First-principles data

Q: What does MACE-MPA-0 (machine-learned potential) give for rhombohedral yttrium indium nitride Y4InN5 (R-3m)?
A: The volume per atom is 14 Å³/atom.

Task: estimate the PBE result for orthorhombic tungsten molybdenum silicide W2MoSi6 (C222).
Answer: volume per atom 14 Å³/atom

Task: estimate the LDA result for orthorhombic Al4TeSeP2 (Fmm2) (at 6 GPa).
Answer: volume per atom 18 Å³/atom

Q: What does PET-OMAD-S (machine-learned potential) give for monoclinic hafnium tungsten oxide HfWO4 (Pc)?
A: The volume per atom is 11 Å³/atom.

Task: estimate the PBEsol result for rhombohedral Li4TaBiV2O12 (R3) (+2.4% biaxial strain parallel to (0001)).
Answer: volume per atom 10 Å³/atom

Q: What does PET-OMAD-S (machine-learned potential) give for orthorhombic Zn3CTe (Pmmm) (at 8 GPa)?
A: The volume per atom is 16 Å³/atom.

Task: estimate the PET-OMat-S (machine-learned potential) result for ZnSiPSb (Pmm2).
Answer: volume per atom 24 Å³/atom

Q: What does PET-MAD-S 1.6+D3(BJ) (machine-learned potential) give for orthorhombic zirconium titanium oxide ZrTi3O8 (C222) (+1.6% biaxial strain parallel to (010))?
A: The volume per atom is 12 Å³/atom.

Task: estimate the MACE-MPA-0 (machine-learned potential) result for trigonal GeSi5C6 (P3m1).
Answer: volume per atom 11 Å³/atom

Q: What does RPBE give for tetragonal CSi3 (P-4m2)?
A: The volume per atom is 15 Å³/atom.

Task: estimate the LDA result for In3GaP4 (I-43m).
Answer: volume per atom 19 Å³/atom

Task: estimate the PET-OMat-S (machine-learned potential) result for tetragonal EuBi2O4Br (P4/mmm) (+2.4% biaxial strain parallel to (001)).
Answer: volume per atom 19 Å³/atom
In experiments on unstrained EuBi2O4Br (P4/mmm), the volume is 17.46 Å³/atom (diffraction).

Q: What does PET-OMat-S (machine-learned potential) give for hexagonal CoCuSn2 intermetallic (P-6m2)?
A: The volume per atom is 18 Å³/atom.

Q: What does PBE give for trigonal copper indium aluminum oxide Cu2InAlO4 (P-3m1)?
A: The volume per atom is 12 Å³/atom.

Task: estimate the SevenNet-l3i5 (machine-learned potential) result for orthorhombic dysprosium lanthanum nickel carbide DyLaNi2C4 (Amm2) (+1.2% biaxial strain parallel to (001)).
Answer: volume per atom 13 Å³/atom

Task: estimate the r2SCAN result for trigonal Zn2SSe (P3m1) (-1.2% biaxial strain parallel to (0001)).
Answer: volume per atom 21 Å³/atom